* rhombohedral Al2TeSe (space group R3m, no. 160), 2D slab, 1L: r²SCAN+D3(BJ) calculated lowest direct band-gap energy E_dir 2.506 eV
* monoclinic AlInO3(100) slab (space group C2/m, no. 12), 18.9 Å thick film: WC calculated lowest direct band-gap energy E_dir 2.496 eV
* Tl2ClBr (space group R-3m): DFT-HSE06 calculated lowest direct band-gap energy E_dir 2.748 eV
* trigonal Ga2PAs (space group P3m1, no. 156): PBE0@PBE calculated lowest direct band-gap energy E_dir 2.298 eV [observed: GaP0.5As0.5 (alloy, F-43m): smallest direct gap = 2.04 eV (polycrystal, 1e+17 carriers per cm³, 300 K, electroreflectance)]
* monoclinic SiO2(010) slab (space group Cc, no. 9), 13.1 Å thick film: HSE06@PBE calculated lowest direct band-gap energy E_dir 3.690 eV [observed: bulk SiO2 (P42/mnm): optical gap = 8.75 eV (single crystal, 290 K, optical absorption threshold)]
* hexagonal AuNaSe(11-20) slab (space group P63/mmc, no. 194), 4.4 Å thick film: r²SCAN+D3(BJ) calculated lowest direct band-gap energy E_dir 1.089 eV
* β-MoSi2 (space group P6222, no. 180): revPBE (remark: doubtful: the gap is so narrow that the bands may be crossed or inverted) calculated lowest direct band-gap energy E_dir 0.526 eV
* monoclinic ZnMgO2(010) slab (space group Cm, no. 8), 4.9 Å thick film: DFT (LDA) calculated lowest direct band-gap energy E_dir 2.134 eV [observed: ZnMgO2 (alloy, P63mc): band gap = 4.5 eV (film)]
* cubic C(110) slab (space group Fd-3m, no. 227), hydrogen-terminated film, 13.8 Å thick: HSE06@PBE calculated lowest direct band-gap energy E_dir 2.705 eV [observed: bulk C (diamond, Fd-3m): smallest direct gap = 7.3 eV (Γ25'v to Γ15c)]
* AlCl3 (space group C2/m), sheet, 4 layers: PBE0@PBE calculated lowest direct band-gap energy E_dir 7.572 eV
* monoclinic Zn4Mg2S3Te3(010) slab (space group Cm, no. 8), 12.4 Å thick film: HSE06@PBE calculated lowest direct band-gap energy E_dir 2.579 eV
* monoclinic YLaO3 (space group C2/m, no. 12): DFT-HSE06 calculated lowest direct band-gap energy E_dir 5.526 eV